* Mg$_3$BN$_3$ (P4/mmm, tetragonal), (001)-plane biaxial strain: +3%: DFT-PBEsol average volume per atom 11.2 Å^3/atom; vs experiment: unstrained Mg3BN3 (P63/mmc): volume 12.46 Å³/atom (diffraction)
* AgNCO (Cmcm), -0.8% biaxial strain in the (010) plane: r2SCAN+D3(BJ) lowest zone-center optical phonon frequency (negative if imaginary) 19.07 cm^-1
* Al$_4$Si (I4/m, tetragonal): DFT-r2SCAN ρλ product along [001] 5.288 10⁻¹⁶ Ω m²
* CuZnVO4 (Cmcm): r2SCAN+D3(BJ) average volume per atom 10.8 Å^3/atom
* Li2AlGaI8 (C2): DFT-r2SCAN average volume per atom 41.3 Å^3/atom
* Ca$_3$LaFe$_4$C$_4$ (I4mm, tetragonal), (100) plane strained biaxially by -1.5%, remaining dimensions unchanged: SevenNet-0 (machine-learned potential) strain-induced change in total energy 2.534 meV/atom, average in-plane stress (tensile positive) -1.675 GPa
* Sn$_2$GeSi$_9$ (P3m1, trigonal), +2.4% [0001] uniaxial strain, lateral dimensions fixed: GFN1-xTB (tight binding) strain-induced change in total energy 6.375 meV/atom, uniaxial tensile stress (negative in compression) 3.419 GPa
* Na$_2$ZnSnSe$_3$S (Cm, monoclinic): r2SCAN+D3(BJ) (remark: doubtful: it includes the strain energy of another functional's geometry) ΔE$_{mix}$ vs. I$\bar{4}$2m Na$_2$ZnSnS$_4$ and I$\bar{4}$2m Na$_2$ZnSnSe$_4$ 1.918 meV/atom
* SnBi$_2$Se$_2$Te$_2$ (R3m, rhombohedral), (0001)-plane biaxial strain: +0.8%: optB86b-vdW strain-induced change in total energy 0.773 meV/atom, average in-plane stress (tensile positive) 0.520 GPa
* CuAuSn (I4/mmm): PET-OMAD-S (machine-learned potential) average volume per atom 17.7 Å^3/atom
* SrMg$_2$PtGe (I4mm, tetragonal): DFT-HSE06 calculated energy band gap 0.00 eV
* tetragonal zircon BiVO4 (I41/amd): PET-OMAD-S (machine-learned potential) polycrystalline shear modulus in the Voigt-Reuss-Hill approximation 35.14 GPa, Young's modulus (Voigt–Reuss–Hill average) 95.82 GPa, single-crystal elastic constant C11 195.3 GPa, single-crystal elastic constant C12 44.29 GPa, single-crystal elastic constant C13 82.99 GPa, single-crystal elastic constant C33 269.5 GPa
* MgCdGe$_2$Bi$_2$As$_2$ (C2, monoclinic): PET-OMat-S (machine-learned potential) aggregate shear-wave velocity V$_S$ 1.548 km s⁻¹, Debye characteristic temperature from elastic data 165.6 K
* In$_5$AlP$_4$Sb$_2$ (P3m1, trigonal), [1$\bar{1}$00] axis strained uniaxially by -1.5%: DFT-r2SCAN avg. transverse strain ε$_T$ 0.441 %
* AgAuBr$_2$Cl$_2$ (P$\bar{1}$, triclinic): r2SCAN+D3(BJ)-ATM+SOC average volume per atom 26.4 Å^3/atom
* RbNaCdTe2 (I-4m2): PET-MAD-S 1.6+D3(BJ) (machine-learned potential) average volume per atom 33.5 Å^3/atom